compound, symmetry, system, theory, remark, result, experiment
monoclinic Sn4SSeTe2, "Pm, monoclinic", biaxially strained by +0.8% in the (001) plane, DFT-r2SCAN, -, longest distance from Te to its first shell of neighbours 3.511 Å; strain normal to the (001) plane -0.909 %, -
rock-salt germanium telluride, -, -, DFT-PBE, -, volume 27.8 Å³/atom, volume = 27.16 Å³/atom (diffraction)
hexagonal GdNi5, "P6/mmm, hexagonal", +3% axial strain in the [11-20] direction, DFT-PBEsol, -, volume 13.3 Å³/atom, unstrained GdNi5 (P6/mmm): volume = 13.76 Å³/atom (diffraction)
CaF2, Fm-3m, -3% biaxial strain in the (001) plane, DFT-r2SCAN, doubtful: it includes the strain energy of another functional's geometry, energy relative to the unstrained cell 16.62 meV/atom, -
orthorhombic Ag3Cu3NAs, "Pmmm, orthorhombic", -, DFT-PBE, -, lattice constant a 4.655 Å; lattice constant b 4.802 Å; lattice constant c 8.225 Å; density 5.447 g/cm³; mean distance to the nearest neighbour 2.149 Å, -
orthorhombic PZT 50/50, "Pmm2, orthorhombic", -, DFT-PBEsol, -, calculated band gap 2.29 eV, -
PdInSn2, P-3m1, -, PET-OMat-S (machine-learned potential), -, volume 24.9 Å³/atom, -
triclinic MgSnS3, "P1, triclinic", -, DFT (LDA), doubtful, electron effective mass 0.16 m_e, -